Q: What does GAM give for Mg2Cr2O7 [C2/m] (spins up-up-down)?
A: The calculated bandgap energy is 0.48 eV.

Task: estimate the rev-vdW-DF2 result for NbWS4 [P2/m] (remark: without LO-TO splitting).
Answer: highest Γ-point phonon frequency 403 cm-1

Q: What does PBEsol give for monoclinic Ba2InGaO5 [No. 8]?
A: The hole effective mass (harmonic mean over directions) is 3.743 m_e.

Q: What does PBEsol give for orthorhombic HfRh5 [No. 65] (+1% equibiaxial strain in (001))?
A: The DOS within ~0.2 eV of EF is 1.167 states/eV per atom, the strain energy Es is 3.445 meV atom⁻¹ and the avg. in-plane stress (+ = tension) is 3.691 GPa.

Q: What does B1WC give for trigonal YAgTe2 [No. 164]?
A: The calculated lowest direct bandgap is 1.944 eV.

Q: What does AM05 give for monoclinic Na2TlFeO4 [No. 10]?
A: The magnetization M is 0.00 Bohr magnetons per atom.

Q: What does PBEsol give for orthorhombic Zr3Co3Zn2Hg [No. 40] (Pm-type order, 67% pairs of dissimilar atoms)?
A: The average volume per atom is 15.6 Å^3/atom.

Task: estimate the HSE06 result for NaCd2InS4 [Cm] (on the lattice of AgCd2InS4).
Answer: onset of the high-absorption region (α ≥ 10/μm) 3.780 eV, reflectance (589 nm) 15.65 %, index of refraction at 589 nm 2.309, k at 589 nm 0.000, index of refraction at 193 nm 2.389 and k at 193 nm 1.148

Task: estimate the MGGAC result for tetragonal Hg8Ag [No. 139].
Answer: DOS within ~0.2 eV of EF 0.324 states/eV per atom

Task: estimate the r2SCAN result for tetragonal Tl2MnSiS4 [No. 121].
Answer: average volume per atom 24.0 Å^3/atom

Task: estimate the HSE06 result for monoclinic FeMnPtPd2Ni3 [No. 6] (under an applied pressure of 1.5 GPa) (remark: doubtful: the cell isn't fully relaxed).
Answer: DOS within ~0.2 eV of EF 0.364 states/eV per atom, near-EF spin polarization -35.63 % and maximum site-projected spin moment 4.238 Bohr magnetons

Task: estimate the r2SCAN+rVV10 result for rhombohedral Cu2Cr3TaS8 [No. 166] (remark: not the ground state).
Answer: formation energy from the elements -1.04 eV per atom

Task: estimate the PBEsol result for Cd5STe4 [Imm2].
Answer: density ρ 5.715 g/cc, mean nearest-neighbour distance 2.697 Å, a 4.498 Å, unit-cell parameter b 22.54 Å, unit-cell edge length c 6.331 Å and average distance from the Cd site to its 4 nearest neighbors 2.757 Å

Task: estimate the r2SCAN result for CaGa4O7 [C2/c] (+3% shear strain between [100] and [010]).
Answer: strain energy Es 0.891 meV atom⁻¹ and shear stress 0.645 GPa

Task: estimate the vdW-DF-cx result for trigonal Ta2Mo2CN3 [No. 156].
Answer: DOS within ~0.2 eV of EF 0.323 states/eV per atom

Q: What does r2SCAN give for hexagonal InB2N3 [No. 176] (under an applied pressure of 3 GPa)?
A: The hole effective mass (harmonic mean over directions) is 1.577 m_e.

Task: estimate the DD-RSH-CAM result for triclinic C4H20B4Cl2N2O6 [No. 2] (ε = +2.4% along [010], all other strain components zero).
Answer: calculated lowest direct bandgap 8.418 eV

Q: What does rev-vdW-DF2 give for La4SiGeBr4 [P2/m] (+3.6% shear strain between [100] and [010]) (remark: doubtful: the gap is so narrow that the bands may be inverted)?
A: The hole effective mass (harmonic mean over directions) is 0.835 m_e.

Q: What does PBEsol+DMFT give for tetragonal CoNi3Cu3 [No. 107]?
A: The maximum PM-phase persistent d-shell moment is 1.193 Bohr magnetons, the maximum instantaneous local moment of a d shell is 1.694 Bohr magnetons and the effective mass enhancement is 2.559.

Task: estimate the LAK result for monoclinic CsTaAs2O8 [No. 12] (remark: doubtful: it includes the strain energy of another functional's geometry).
Answer: formation energy from the elements -2.11 eV per atom

Task: estimate the LDA result for monoclinic Rb3SiTe3 [No. 12] (remark: doubtful: it includes the strain energy of another functional's geometry).
Answer: formation energy from the elements -0.81 eV per atom

Q: What does PBEsol give for Tl2SeCl4Br2 [I4/mmm] (-1.5% biaxial strain in the (001) plane) (remark: doubtful)?
A: The hole effective mass (harmonic mean over directions) is 1.030 m_e.

Task: estimate the PBEsol result for Ti4Pt7Ge6 [Im-3m] (at 2.5 GPa).
Answer: DOS within ~0.4 eV of EF 0.875 states/eV per atom, near-EF spin polarization 23.07 % and maximum site-projected spin moment 0.580 Bohr magnetons

Task: estimate the LDA result for TiO [P-62m] (+0.75% biaxial strain in the (0001) plane) (remark: doubtful: the average over energy may be far from the value at the Fermi level itself, and can even change the other way).
Answer: DOS within ~0.2 eV of EF 0.168 states/eV per atom

Q: What does PET-OMAD-S+D3(BJ) (machine-learned potential) give for Zn8SSe2Te5 [Pmm2]?
A: The average volume per atom is 24.5 Å^3/atom.

Task: estimate the r2SCAN result for FePdCu2 [I-4m2] (spins parallel).
Answer: magnetization M 0.93 Bohr magnetons per atom

Q: What does SevenNet-0 (machine-learned potential) give for tetragonal LaIrPdSb2 [No. 129]?
A: The average volume per atom is 22.7 Å^3/atom.

Q: What does MACE-MPA-0 (machine-learned potential) give for Ti3Pt3Ge2Si [Imm2] (+0.8% biaxial strain in the (001) plane)?
A: The average volume per atom is 17.8 Å^3/atom.

Task: estimate the MACE-MPA-0 (machine-learned potential) result for rhombohedral Ti3NiS6 [No. 148].
Answer: average volume per atom 17.1 Å^3/atom
Measurements on it find a volume of 16.95 Å³/atom (diffraction).

Task: estimate the MACE-MPA-0 (machine-learned potential) result for trigonal In3Al3Sb2As4 [No. 156].
Answer: Hill shear modulus 23.07 GPa, Young's modulus (Voigt–Reuss–Hill average) 60.55 GPa, elastic modulus C11 90.83 GPa, elastic modulus C12 37.88 GPa, elastic modulus C13 32.16 GPa and elastic modulus C33 97.62 GPa

Q: What does PET-OMat-S (machine-learned potential) give for rhombohedral V9Re4 [No. 166]?
A: The formation energy from the elements is -0.05 eV per atom.

Q: What does r2SCAN give for monoclinic CuGeF4 [No. 15] (under an applied pressure of 3 GPa)?
A: The average volume per atom is 12.6 Å^3/atom.